Task: estimate the HSE06 result for a (110) film of Ta3In (about 7 Å thick).
Answer: work function φ 4.76 eV

Task: estimate the HSE06 result for the (010) surface plane of CdZn3S4 (cadmium zinc sulfide) [Cm, monoclinic] (film thickness 3.9 Å).
Answer: E_vac − E_CBM 3.01 eV

Q: What does PET-MAD-S 1.6 (machine-learned potential) give for ZrCuSn [P-6m2]?
A: The volume is 18.8 Å3/atom.

Task: estimate the r²SCAN result for Sr2CrNbO6 (strontium chromium niobium oxide) [C2/m, monoclinic] (remark: not the ground state).
Answer: largest on-site spin moment 2.484 μB

Task: estimate the r²SCAN result for a Nb dopant on a W site (Nb_{W}) (next to 5 S and 1 Te) in a sheet of S3TeW2 (substituted fraction x = 1/12).
Answer: energy of substitution -0.94 eV

Q: What does HSE06 give for Cd3S2Se2Zn(010) [Amm2, orthorhombic] (film thickness 10.5 Å) (remark: doubtful: it includes the strain energy of another functional's geometry)?
A: The surface energy per unit area is 0.30 J/m2.

Q: What does BEEF-vdW give for Al2OS5Si2 [Cm, monoclinic]?
A: The formation enthalpy is -1.07 eV atom⁻¹.

Q: What does HSE06 give for the (100) surface of EuIr2Si2 [I4/mmm] (4.1 Å film)?
A: The computed band gap is 0.00 eV.
Experimentally, bulk EuIr2Si2 (I4/mmm) has a band gap of 0 eV (a metal, no gap).